| crystal | symmetry | case | experiment | method | remark | result |
|---|---|---|---|---|---|---|
| GaZnY | P6_3mc, No. 186 | Au-for-Zn substitution, 1 in 8 | - | DFT-r2SCAN | - | a 4.386 Å; lattice parameter c 7.249 Å; average nearest-neighbor distance at the 3-coordinate dopant site 2.627 Å; per-atom volume change ΔV/V_0 0.902 % |
| barium zinc oxysulfide | Pca2_1, No. 29 | - | - | DFT-HSE06 | - | a 6.293 Å; unit cell dimension b 9.063 Å; lattice parameter c 6.037 Å; mass per unit volume 4.837 g/cm³; mean NN distance 2.255 Å; closest atom–atom distance 1.983 Å |
| Fe4MnSc | F-43m, No. 216 | Mo-for-Fe substitution, 25% Mo | - | DFT-r2SCAN | doubtful | a 7.012 Å; average nearest-neighbor distance at the 6-coordinate dopant site 2.474 Å; per-atom volume change ΔV/V_0 2.627 % |
| Sn3CdPb3Te7 | P1, No. 1 | - | - | DFT-r2SCAN | - | a 4.536 Å; unit cell dimension b 7.827 Å; lattice parameter c 13.61 Å |
| ErNa3Cl6 | P2_1/c, No. 14 | - | a = 6.845, b = 7.252 Å (single crystal, single-crystal diffraction, on the paper's own axes) | DFT-PBEsol | - | a 6.731 Å; unit cell dimension b 7.250 Å; lattice parameter c 12.01 Å; mass per unit volume 3.043 g/cm³; mean NN distance 2.653 Å; β (conventional cell) 123.3 degrees |
| AgPdBa | P-6m2, No. 187 | Pt-for-Ag substitution, 1 in 12 | - | DFT-r2SCAN | - | a 4.666 Å; lattice parameter c 4.382 Å; average nearest-neighbor distance at the 3-coordinate dopant site 2.644 Å; per-atom volume change ΔV/V_0 -0.664 % |
| CoSc2Mg2 | I4/mmm, No. 139 | - | - | DFT-PBEsol | - | a 3.114 Å; lattice parameter c 20.16 Å; mass per unit volume 3.354 g/cm³; mean NN distance 2.845 Å; average nearest-neighbor distance around Co (CN = 8) 2.666 Å |
| Ga5NiU | P4/mmm, No. 123 | - | a = 4.231, c = 6.774 Å (diffraction) | DFT-PBEsol | not the ground state | a 4.179 Å; lattice parameter c 6.688 Å |
| lead monosulfide | P2_1/m, No. 11 | - | - | DFT-r2SCAN | - | a 5.943 Å; unit cell dimension b 4.012 Å; lattice parameter c 10.16 Å |
| Pd6YSb4 | P-6m2, No. 187 | - | - | DFT-r2SCAN | - | a 7.708 Å; lattice parameter c 4.159 Å |
| rutile TiO2 | P42/mnm | Zn substituting for Ti, 1 in 8 | - | DFT-r2SCAN | - | a 4.614 Å; lattice parameter c 2.964 Å; average nearest-neighbor distance at the 6-coordinate dopant site 2.039 Å; per-atom volume change ΔV/V_0 1.100 % |
| Hf3Y5As8 | R-3m, No. 166 | Sb-for-As substitution (next to 3 Hf and 3 Y), 1 in 16 | - | DFT-r2SCAN | - | a 8.002 Å; lattice parameter c 19.70 Å; average nearest-neighbor distance at the 6-coordinate dopant site 2.943 Å; per-atom volume change ΔV/V_0 1.364 % |